First-principles data

At the r2SCAN level, Mg2NiIn (P63/mmc) shows an atomic volume of 18.3 A^3/atom.
At the r2SCAN level, HfFe<sub>2</sub>P<sub>2</sub> (I4/mmm) shows an atomic volume of 12.4 A^3/atom.
At the r2SCAN level, La<sub>2</sub>MgNi<sub>9</sub> (R3m) shows an atomic volume of 14.3 A^3/atom.
At the r2SCAN+rVV10 level, Ba<sub>3</sub>SnAs<sub>4</sub> (Pnma) shows an atomic volume of 31.7 A^3/atom.
According to r2SCAN, MgIrAuIn (P4mm) has an atomic volume of 17.1 A^3/atom.
At the r2SCAN level, NbFe<sub>4</sub>Al (F-43m) shows an atomic volume of 13.1 A^3/atom.
At the r2SCAN level, Mn<sub>2</sub>WSi (P4/mmm) shows an atomic volume of 12.0 A^3/atom.
According to r2SCAN, Li<sub>3</sub>Pd (Fm-3m) has an atomic volume of 14.5 A^3/atom. In the lab, Li3Pd (Fm-3m) shows a volume of 14.80 Å³/atom (diffraction).
At the r2SCAN+rVV10 level, Ta<sub>2</sub>RhSe<sub>6</sub> (C2/m) shows an atomic volume of 21.9 A^3/atom.
According to r2SCAN, Sr<sub>2</sub>ZnIn (Fm-3m) has an atomic volume of 31.7 A^3/atom.
According to r2SCAN, SrCaZn<sub>2</sub> (Pmc2<sub>1</sub>) has an atomic volume of 29.0 A^3/atom.
According to r2SCAN, Zr<sub>2</sub>CoRhBi<sub>2</sub> (Pm) has an atomic volume of 20.9 A^3/atom.
At the r2SCAN level, MoMnPd<sub>4</sub> (P4/mmm) shows an atomic volume of 14.8 A^3/atom.
According to r2SCAN, YNb2Ga2 (I4/mmm) has an atomic volume of 19.6 A^3/atom.
At the r2SCAN level, Na<sub>2</sub>P<sub>3</sub> (Fmmm) shows an atomic volume of 22.0 A^3/atom.
At the r2SCAN level, Ta6Rh5Pt (Immm) shows an atomic volume of 15.7 A^3/atom.
At the r2SCAN level, Sm5Ru2 (C2/c) shows an atomic volume of 27.2 A^3/atom.
At the r2SCAN level, Ag3RuO4 (P-1) shows an atomic volume of 13.2 A^3/atom. When Ag3RuO4 (P4122) is measured, the volume is 13.28 Å³/atom (293 K, diffraction).
At the r2SCAN+rVV10 level, BiGaTe<sub>3</sub> (P2<sub>1</sub>/m) shows an atomic volume of 36.5 A^3/atom.
At the r2SCAN level, K<sub>2</sub>Ag<sub>2</sub>NpS<sub>4</sub> (C2/m) shows an atomic volume of 24.4 A^3/atom.
According to r2SCAN+rVV10, K<sub>2</sub>Cr<sub>2</sub>TiTe<sub>6</sub> (C2/m) has an atomic volume of 31.0 A^3/atom.
At the r2SCAN+rVV10 level, Sr<sub>4</sub>InS<sub>5</sub> (I4) shows an atomic volume of 26.4 A^3/atom.
According to r2SCAN, CsK3Mg2Sn2 (Pm) has an atomic volume of 41.6 A^3/atom.
According to r2SCAN+rVV10, Cs<sub>4</sub>Sb<sub>2</sub>Se<sub>5</sub> (Cm) has an atomic volume of 42.2 A^3/atom.